* TiSiN2O (Cc), Cl substituting for O, 25% Cl: DFT (PBEsol) M_tot per cell 1 μ_B, maximum local spin moment 0.316 μ_B
* rock-salt GdN: r2SCAN meta-GGA average volume per atom 15.4 A^3/atom; vs measured: volume = 15.62 Å³/atom (diffraction)
* alpha-CuInSe₂: DFT (PBEsol) unit-cell parameter a 5.767 Å, unit-cell parameter c 11.61 Å; vs measured: a = 5.782, c = 11.62 Å (tetragonal)
* Li2HfF6 (P-31m), (10-10) surface, 17.2 Å film: DFT (PBEsol) average nearest-neighbor distance 1.976 Å, film thickness (nucleus to nucleus) 15.75 Å, separation of the closest pair of atoms 1.875 Å